Simulation summary

* PtHfSi [No. 216], 16 GPa: DFT-PBE volume 17.4 Å³/atom; vs measured: PtHfSi (Pnma) at ambient pressure: volume 15.91 Å³/atom (diffraction)
* CaTl2Si2 [P4mm], -1% biaxial strain in the (110) plane: revPBE+D3(BJ) (remark: doubtful) density of states within about 0.2 eV of the Fermi level 0.253 states/eV per atom
* Al$_{3}$Ga$_{2}$InP$_{6}$ [No. 157]: DFT-PBE volume 21.8 Å³/atom
* HgSbNI$_{2}$ [No. 38]: rev-vdW-DF2 (remark: doubtful) lattice constant b 10.90 Å
* In2Ga2SeTe3 [Fmm2]: DFT-PBEsol formation energy -0.31 eV/atom
* LiI [No. 225]: GLLB-SC hole mass (harmonic mean over directions) 0.725 m_e
* Al6PAs3Sb2 [P3m1], at 2 GPa: HSE06@PBE calculated smallest direct gap 1.097 eV
* Mg$_{6}$Se$_{5}$Te [No. 156]: SevenNet-0 (machine-learned potential) volume 28.1 Å³/atom
* CdSnO$_{2}$ [No. 107]: HSE06@PBE calculated band gap 1.24 eV
* Ni$_{6}$CoFe [No. 123]: DFT-PBEsol density 9.217 g/cm³, mean distance to the nearest neighbour 2.455 Å, lattice constant a 3.476 Å, lattice constant c 6.964 Å, mean distance from the Fe site to its 12 nearest neighbours 2.463 Å
* ordered SnSe$_{0.5}$Te$_{0.5}$ [No. 166]: PBE0@PBE (remark: doubtful: the step to a band edge, which was taken from another method's bands, may not hold here) calculated band gap 0.00 eV
* Ta2NbPO2 [Pm]: SevenNet-l3i5 (machine-learned potential) (remark: doubtful: it relaxed to a cell whose proportions differ from the given one's by over 8%) lowest optical phonon at the zone centre (negative if imaginary) 91.72 cm⁻¹